| crystal | space group | system | functional | remark | result | measured |
|---|---|---|---|---|---|---|
| Pt2Ge3SeTe4 | Imm2 | - | DFT-PBEsol | - | density of electronic states g(E) within roughly 0.2 eV on either side of the Fermi level 0.426 states/eV per atom; VRH shear modulus G 33.24 GPa; Young's modulus E in the Hill approximation 87.77 GPa; Poisson's ratio ν_H in the Hill approximation 0.320; longitudinal sound speed in the polycrystalline material 3.754 km/s; v_t (polycrystal) 1.930 km/s | - |
| HfZr3C | Pm-3m | constrained to the HfZr3O lattice | DFT-PBEsol | - | density of electronic states g(E) within roughly 0.2 eV on either side of the Fermi level 1.025 states/eV per atom; ħω_p (directional average) 4.365 eV; mean ρ_0 × λ over crystal directions 9.929 10⁻¹⁶ Ω m² | - |
| B2PAs | Pmc21 | - | DFT-r2SCAN | - | D_calc 4.190 g/cc; ⟨d_NN⟩ 1.985 angstrom; unit-cell parameter a 3.276 angstrom; unit-cell parameter b 5.678 angstrom; unit-cell edge length c 5.434 angstrom; mean distance between the boron site and the 4 closest atoms 2.018 angstrom | - |
| Cd3SnSe4 | I-42m | - | DFT-HSE06 | - | average volume per atom 31 A^3/atom | - |
| Fr2Li3IBr4 | Cm | - | DFT-r2SCAN | - | E_f -1.9 eV per atom | - |
| Cd3ZnTe4 | Pmm2 | - | rSCAN | doubtful: it includes the strain energy of another functional's geometry | E_f -0.5 eV per atom | - |
| CoCuNi2 | P2/m | - | DFT-r2SCAN | - | B_0 201 GPa | - |
| Ba4AsSe2I | P2/m | - | DFT-HSE06 | - | computed band gap 1.0 eV | - |
| BiSb3S4TeSe | Cm | - | r2SCAN+D3(BJ) | - | highest Gamma-point phonon wavenumber of the calculated cell 269.9 1/cm; BiSb3S4Te2–BiSb3S4Se2 mixing energy (Cm endmembers as reference) 1.705 meV per atom | - |
| BaPt3Ga4 | P4/mmm | - | DFT-PBEsol | - | average volume per atom 19 A^3/atom | - |
| FeB | Cmcm | (001) in-plane biaxial strain of +2.4%, no out-of-plane cell relaxation | r2SCAN+rVV10 | - | density of electronic states g(E) within roughly 0.2 eV on either side of the Fermi level 0.480 states/eV per atom; mean Fermi speed 3.658 10⁵ m/s; DOS spin polarization near E_F -48.53 %; highest spin magnetic moment among all atomic sites 2.149 μ_B; elastic strain energy 16.91 meV per atom; mean in-plane stress (negative in compression) 13.11 GPa | unstrained FeB (Pnma): ordered moment = 1.1 μB (for Fe, 4 K, magnetisation) |
| CsSrInBr6 | P312 | - | PET-MAD-S 1.6 (machine-learned potential) | - | E_f -1.8 eV per atom | - |
| Pb3ZnSe3Te | R3m | on the lattice of Pb3CdSe3Te | DFT-HSE06 | without LO-TO splitting | highest phonon wavenumber at q = 0 (without LO–TO splitting) 150 1/cm | - |
| Cd5SSeTe3 | R3m | - | DFT-PBEsol | - | VRH shear modulus G 14.62 GPa; Young's modulus E in the Hill approximation 39.61 GPa; C11 68.83 GPa; C12 34.68 GPa; C13 31.81 GPa; C33 75.06 GPa | - |
| InSn | P4/mmm | +1% uniaxial strain along [100] | DFT-r2SCAN | doubtful: the k-mesh, or the interpolation on it, may be too coarse; without LO-TO splitting | highest phonon wavenumber at q = 0 (without LO–TO splitting) 81 1/cm | - |
| Sc2PdCuAl4 | Amm2 | - | DFT-HSE06 | without LO-TO splitting | highest phonon wavenumber at q = 0 (without LO–TO splitting) 376 1/cm | - |
| YZr3Al8 | P3m1 | - | HSE12s+SOC | - | density of electronic states g(E) within roughly 0.4 eV on either side of the Fermi level 0.328 states/eV per atom | - |
| SnHf2SiO8 | C2/m | - | DFT (LDA) | - | average volume per atom 11 A^3/atom | - |
| CsRbCaBr4 | I4mm | - | DFT-PBEsol | - | computed band gap 4.2 eV | - |
| MgPbSSe | C2/m | - | PET-OMAD-S+D3(BJ) (machine-learned potential) | - | E_f -1.0 eV per atom | - |
| Zn4SnSe5 | I4/mmm | - | DFT-r2SCAN | - | E_f -0.5 eV per atom | - |
| CdZnSSe | Pm | - | r2SCAN+D3(BJ) | - | average volume per atom 24 A^3/atom | - |
| Sc6CoNi3Zn2 | I4mm | - | N12 | - | computed band gap 0.0 eV | - |
| Nb4Pt | Fmmm | - | DFT-HSE06 | - | E_f -0.3 eV per atom | - |
| NbP2 | C2/m | - | MS0 | - | E_f -0.7 eV per atom | - |
| ZnAl4As4S | R3m | +2.4% biaxial strain in the (0001) plane, other dimensions held | DFT-r2SCAN | - | elastic strain energy 14.08 meV per atom; mean in-plane stress (negative in compression) 4.000 GPa | - |
| Sr2ScO3Cl | P4/nmm | -3% [110] uniaxial strain | r2SCANh | - | computed direct gap E_g,dir 5.526 eV | - |
| Mg2SeTe | R-3m | +0.5% uniaxial strain along [1-100] | DFT-HSE06 | - | computed band gap 1.1 eV | - |
| AuCrS2 | R-3m | (10-10) biaxial strain, ε = -1% | DFT-HSE06 | - | strain perpendicular to the (10-10) plane 0.943 % | - |
| SrAlSi | I41md | on the lattice of SrGaSi | DFT-HSE06 | - | computed band gap 0.0 eV | unstrained SrAlSi (phase not stated): band gap = 0 eV (a metal, no gap) |
| MgZrGa2 | P4/mmm | - | DFT-r2SCAN | - | unit-cell parameter a 4.218 angstrom; unit-cell edge length c 4.000 angstrom; D_calc 5.948 g/cc; ⟨d_NN⟩ 2.907 angstrom | - |
| Sb3InSe2S2Te2 | Cm | on the lattice of Sb3GaSe2S2Te2 | PET-OMat-S+D3(BJ) (machine-learned potential) | - | lowest q = 0 optical phonon frequency ν_opt (minus sign if imaginary) 36.60 1/cm | - |